## Ag2HCl in R-3m, No. 166
SevenNet-l3i5 (machine-learned potential) results
remark: without LO-TO splitting
highest phonon wavenumber at q = 0 (without LO–TO splitting): 182 cm^-1

## Cu2TiWO6 in R-3, No. 148
PET-MAD-S 1.6 (machine-learned potential) results
remark: without LO-TO splitting
highest phonon wavenumber at q = 0 (without LO–TO splitting): 786 cm^-1

## ZnSiN2 in P-6m2, No. 187
DFT (PBE) results
remark: without LO-TO splitting
highest phonon wavenumber at q = 0 (without LO–TO splitting): 703 cm^-1

## PtSe2 in P-3m1, No. 164, with the lattice vectors of PtS2
PBE+D3(BJ) results
remark: without LO-TO splitting
highest phonon wavenumber at q = 0 (without LO–TO splitting): 243 cm^-1

## GeTiO3 in Amm2
DFT (PBE) results
remark: without LO-TO splitting
highest phonon wavenumber at q = 0 (without LO–TO splitting): 671 cm^-1

## cubic GaAs, +1.5% shear, axes [110] and [001]
MACE-MPA-0 (machine-learned potential) results
remark: without LO-TO splitting
highest phonon wavenumber at q = 0 (without LO–TO splitting): 249 cm^-1
measured: unstrained GaAs (F-43m): highest zone-centre phonon 268.2 cm⁻¹ (far-infrared ellipsometry)

## CoNiCu2 in P3m1, No. 156
EAM (force field) results
remark: without LO-TO splitting
highest phonon wavenumber at q = 0 (without LO–TO splitting): 291 cm^-1

## hcp Re in P63/mmc, No. 194
DFT (PBEsol) results
remark: without LO-TO splitting
highest phonon wavenumber at q = 0 (without LO–TO splitting): 118 cm^-1

## CuFeZr2O6 in R3, No. 146
DFT (PBE) results
remark: without LO-TO splitting
highest phonon wavenumber at q = 0 (without LO–TO splitting): 611 cm^-1

## ω-Ta
DFT (PBE) results
remark: without LO-TO splitting
highest phonon wavenumber at q = 0 (without LO–TO splitting): 148 cm^-1

## TaSnTe4, sheet
DFT (PBEsol) results
remark: without LO-TO splitting
highest phonon wavenumber at q = 0 (without LO–TO splitting): 181 cm^-1

## ordered TiNCl0.5Br0.5 in Pmm2, No. 25
DFT-LDA results
remark: without LO-TO splitting
highest phonon wavenumber at q = 0 (without LO–TO splitting): 676 cm^-1

## Ti2Ta2NbRu5 in P4/mmm
SevenNet-0 (machine-learned potential) results
remark: without LO-TO splitting
highest phonon wavenumber at q = 0 (without LO–TO splitting): 234 cm^-1

## ZrSn3S8 in R-3m, No. 166, uniaxial [0001] strain of -0.8%
r²SCAN+D3(BJ)-ATM results
remark: without LO-TO splitting
highest phonon wavenumber at q = 0 (without LO–TO splitting): 339 cm^-1

## BiTe in Fm-3m, No. 225
GFN1-xTB (tight binding) results
remark: without LO-TO splitting
highest phonon wavenumber at q = 0 (without LO–TO splitting): 159 cm^-1
measured: BiTe (P-3m1): highest zone-centre phonon 128 cm⁻¹ (film, Raman at room temperature)

## PbCdSeTe in R3m, No. 160, uniaxial [0001] strain of +0.8%
r2SCAN meta-GGA results
remark: without LO-TO splitting
highest phonon wavenumber at q = 0 (without LO–TO splitting): 133 cm^-1

## InGa7Te3Se5 in P3m1
PBE+D3(BJ) results
remark: without LO-TO splitting
highest phonon wavenumber at q = 0 (without LO–TO splitting): 298 cm^-1

## TiWRu2 in Pmma, No. 51
MACE-MPA-0 (machine-learned potential) results
remark: without LO-TO splitting
highest phonon wavenumber at q = 0 (without LO–TO splitting): 299 cm^-1

## ordered Si0.5Ge0.5 in Amm2, No. 38, (100) biaxial strain, ε = -1.2%
GFN1-xTB (tight binding) results
remark: without LO-TO splitting
highest phonon wavenumber at q = 0 (without LO–TO splitting): 426 cm^-1
measured: Si0.5Ge0.5 (diamond-type random alloy, Fd-3m): highest zone-centre phonon 490 cm⁻¹ (film, 300 K, Raman scattering)

## ordered PbSe0.25S0.25Te0.5 in P4/mmm, No. 123
GFN1-xTB (tight binding) results
remark: without LO-TO splitting
highest phonon wavenumber at q = 0 (without LO–TO splitting): 123 cm^-1

## InSnTe2 in P4/mmm, No. 123, (001) biaxial strain, ε = -1%
MACE-MPA-0 (machine-learned potential) results
remark: without LO-TO splitting
highest phonon wavenumber at q = 0 (without LO–TO splitting): 80 cm^-1

## ordered AlSb0.25As0.75 in Amm2, No. 38
GFN1-xTB (tight binding) results
remark: without LO-TO splitting
highest phonon wavenumber at q = 0 (without LO–TO splitting): 367 cm^-1

## rock-salt SnSb, ε = +1% along [001], all other strain components zero
DFT-LDA results
remark: without LO-TO splitting
highest phonon wavenumber at q = 0 (without LO–TO splitting): 90 cm^-1

## 2H-SiC in P63mc, No. 186
DFT (PBEsol) results
remark: without LO-TO splitting
highest phonon wavenumber at q = 0 (without LO–TO splitting): 828 cm^-1
measured: SiC (3-layer polytype, F-43m): highest zone-centre phonon 795 cm⁻¹ (Raman)

## YScN2 in P4/mmm, No. 123
PET-OMat-S (machine-learned potential) results
remark: without LO-TO splitting
highest phonon wavenumber at q = 0 (without LO–TO splitting): 507 cm^-1

## AlGaO3 in R3c, No. 161, (11-20) biaxial strain, ε = +2%
DFT (PBEsol) results
remark: without LO-TO splitting
highest phonon wavenumber at q = 0 (without LO–TO splitting): 685 cm^-1

## MgCdZn4S6 in R3m, No. 160
MACE-MPA-0 (machine-learned potential) results
remark: without LO-TO splitting
highest phonon wavenumber at q = 0 (without LO–TO splitting): 347 cm^-1

## PbZnSeTe in R3m, No. 160, with the lattice vectors of CdZnSeTe
SevenNet-0 (machine-learned potential) results
remark: without LO-TO splitting
highest phonon wavenumber at q = 0 (without LO–TO splitting): 209 cm^-1

## Cd3PAs in P-6m2, No. 187
SevenNet-l3i5 (machine-learned potential) results
remark: without LO-TO splitting
highest phonon wavenumber at q = 0 (without LO–TO splitting): 268 cm^-1

## orthorhombic GeSe, (100) biaxial strain, ε = -1%
rVV10 results
remark: without LO-TO splitting
highest phonon wavenumber at q = 0 (without LO–TO splitting): 207 cm^-1
measured: unstrained GeSe (gamma, hexagonal layered, P63mc): highest zone-centre phonon 269 cm⁻¹ (Raman spectroscopy)

## Pb2SiC in Cm
DFT-LDA results
remark: without LO-TO splitting
highest phonon wavenumber at q = 0 (without LO–TO splitting): 772 cm^-1

## fluorite-type CoSi2 in Fm-3m
GFN1-xTB (tight binding) results
remark: without LO-TO splitting
highest phonon wavenumber at q = 0 (without LO–TO splitting): 336 cm^-1